Simulation summary

Within DFT (PBEsol), AuInPd (space group No. 216) is found to have a density of states within about 0.2 eV of the Fermi level of 0.437 states/eV per atom, a mean Fermi velocity of 9.646 10⁵ m/s, an elastic constant C11 of 102.4 GPa, an elastic constant C12 of 117.3 GPa, an elastic constant C44 of -13.91 GPa and a Drude plasma energy (mean over directions) of 7.478 eV. Within DFT-LDA, As2B2GaSb (space group No. 119) (remark: without LO-TO splitting) is found to have a highest zone-center phonon of 628 cm⁻¹. K3LiBr4 (space group Pm-3m) was studied in DFT (PBEsol), where its density equals 2.881 g/cm³, its mean distance to the nearest neighbour equals 3.174 Å, its lattice constant a equals 6.348 Å, its mean distance from Li to its 6 nearest neighbours equals 3.174 Å and its mean distance from K to its 6 nearest neighbours equals 3.174 Å. NbW3 (space group Fm-3m) was studied in DFT (PBEsol), where its volume equals 16.0 Å³ per atom. Experiment gives Li (Im-3m) a plasma energy of 6.4 eV (by fitting optical data). Within DFT (PBE), Li (space group Fm-3m) is found to have a density of states within about 0.2 eV of the Fermi level of 0.496 states/eV per atom, a mean Fermi velocity of 7.970 10⁵ m/s, a Drude plasma energy (mean over directions) of 6.650 eV and a resistivity times mean free path, ρλ (mean over directions) of 9.381 10⁻¹⁶ Ω m². Within DFT (PBEsol), antiperovskite InNSc3 (space group No. 221) is found to have a formation energy of -1.23 eV per atom. In experiments on AgAl (R-3m), the volume is 17.18 Å³/atom (diffraction). AgAl (space group No. 187) was studied in DFT (r2SCAN), where its volume equals 16.4 Å³ per atom. MoRuTaW (space group No. 216) was studied in DFT (PBEsol), where its elastic constant C44 equals 118.6 GPa, its Poisson's ratio (Hill average) equals 0.315, its longitudinal speed of sound in a polycrystal equals 5.457 km/s, its transverse speed of sound in a polycrystal equals 2.838 km/s and its elastic Debye temperature equals 379.9 K. Measurements on B2Y (P6/mmm) find a volume of 12.12 Å³/atom (diffraction). AlB2-type B2Y was studied in DFT (r2SCAN), where its volume equals 12.1 Å³ per atom. hexagonal close-packed Mg was studied in DFT (PBEsol), where its resistivity times mean free path, ρλ (along c) equals 8.941 10⁻¹⁶ Ω m². Within PET-OMAD-S (machine-learned potential), SSc4Se3 (space group No. 221) is found to have a transverse speed of sound in a polycrystal of 3.020 km/s and an elastic Debye temperature of 375.8 K. Within DFT (r2SCAN), As2CSr (space group No. 166) is found to have a formation energy of 0.04 eV per atom. Measurements on Al (Fm-3m) find a C44 of 28 GPa (fcc), a Poisson's ratio of 0.34 (face-centered cubic), a longitudinal speed of sound of 6.36 km/s (polycrystal, commercial purity foil, ultrasonic velocity), a transverse speed of sound of 3.04 km/s (298 K) and a Debye temperature of 428 K (referred to 0 K). Within DFT (PBEsol), Al is found to have an elastic constant C44 of 38.77 GPa, a Poisson's ratio (Hill average) of 0.317, a longitudinal speed of sound in a polycrystal of 6.830 km/s, a transverse speed of sound in a polycrystal of 3.537 km/s and an elastic Debye temperature of 466.0 K. Experimentally, In0.5Ga0.5N (alloy, wurtzite, P63mc) has a band gap of 1.75 eV (film, 295 K, optical absorption). Within revPBE, GaInN2 (space group No. 115) is found to have a calculated smallest direct gap of 0.194 eV. Within AM05, ScAgO2 (space group P63/mmc) is found to have a volume of 13.7 Å³ per atom. K3AgCl4 (space group Pm-3m) was studied in PBE+D4, where its formation energy equals -1.66 eV per atom. AlNaSi (space group No. 129) (ε_biax = -2% in the (001) plane) was studied in SevenNet-0 (machine-learned potential), where its energy relative to the unstrained cell equals 3.482 meV/atom and its mean in-plane stress, positive in tension equals -1.354 GPa. When unstrained OZn (P63mc) is measured, the Young's modulus is 123 GPa (298 K, isotropic average from single-crystal elastic constants). When unstrained OZn (wurtzite, P63mc) is measured, the hole mass is 0.59 m_e (single value). When unstrained OZn (zincite, P63mc) is measured, the shear modulus is 46.8 GPa (single crystal, 298 K). zinc blende OZn (ε_biax = -1% in the (001) plane) was studied in DFT (PBEsol), where its hole mass (harmonic mean over directions) equals 0.341 m_e, its shear modulus (Hill average) equals 38.10 GPa, its Young's modulus (Hill average) equals 105.4 GPa, its energy relative to the unstrained cell equals 0.951 meV/atom and its mean in-plane stress, positive in tension equals -0.949 GPa. TiNbCN (space group P4/mmm) was studied in r2SCAN+D3(BJ), where its elastic Debye temperature equals 855.3 K. As measured, CuInO2 (delafossite, R-3m) at ambient pressure has a = 3.292, c = 17.388 Å. delafossite CuInO2 (space group No. 166) (at 6 gigapascals) was studied in DFT (PBEsol), where its lattice constant a equals 3.244 Å, its lattice constant c equals 17.26 Å, its density equals 6.664 g/cm³, its mean distance to the nearest neighbour equals 1.895 Å, its shortest distance from Cu to its first shell of neighbours equals 1.808 Å and its longest distance from Cu to its first shell of neighbours equals 1.808 Å. Experiment gives BaF2 (Fm-3m) a Poisson's ratio of 0.31 (fluorite), a longitudinal speed of sound of 4.342 km/s (fluorite, 298 K, Hill average, pulse superposition), a transverse speed of sound of 2.284 km/s (fluorite, 298 K, Hill average, pulse superposition) and a Debye temperature of 282 K (cubic). Within DFT (PBEsol), cubic BaF2 is found to have a Poisson's ratio (Hill average) of 0.317, a longitudinal speed of sound in a polycrystal of 4.386 km/s, a transverse speed of sound in a polycrystal of 2.271 km/s and an elastic Debye temperature of 282.6 K. In the lab, unstrained AlSb (F-43m) shows a volume of 28.86 Å³/atom (diffraction). AlSb (ε_biax = +0.5% in the (001) plane) was studied in PBE+SOC, where its volume equals 30.4 Å³ per atom. In the lab, unstrained GaAs (ZnS type, F-43m) shows a band gap of 1.35 eV (298 K). zinc-blende GaAs (space group F-43m) (+2.4% uniaxial strain along [110]) was studied in HSE06@PBE, where its calculated band gap equals 1.03 eV. Mg2SSe (space group No. 123) was studied in hybrid DFT (HSE06), where its calculated band gap equals 3.09 eV. calcite-type CMgO3 was studied in DFT (PBE), where its calculated smallest direct gap equals 5.536 eV. Within DFT (PBEsol), AlAs2B (space group No. 160) (remark: doubtful) is found to have a lattice thermal conductivity along the c axis at 300 K of 47.36 W/(m K). When unstrained BN (F-43m) is measured, the thermal conductivity is 760 W/(m K) (300 K). Within PET-OMat-S (machine-learned potential), c-BN (uniaxial strain ∥ [110]: +1.5%) is found to have a mean lattice thermal conductivity at 300 K of 712.2 W/(m K) and a mean lattice thermal conductivity at 300 K with a single isotope of each element of 1478 W/(m K). Within DFT (PBEsol), Ag7Li (space group No. 225) is found to have a phonon-limited resistivity at 300 K of 2.7 μΩ cm. Within DFT (PBEsol), half-Heusler FeNbSb is found to have a calculated smallest direct gap of 1.230 eV. Br4K2Pd (space group No. 123) (+3% strain along [001], no Poisson relaxation) was studied in SCAN, where its energy relative to the unstrained cell equals 1.629 meV/atom and its uniaxial stress, positive in tension equals 0.596 GPa. Al2PSb (space group No. 160) was studied in PET-OMAD-S (machine-learned potential) (remark: without LO-TO splitting), where its highest zone-center phonon equals 417 cm⁻¹. Within DFT-LDA, HgMg3Se4 (space group No. 215) is found to have a hole mass (harmonic mean over directions) of 0.349 m_e.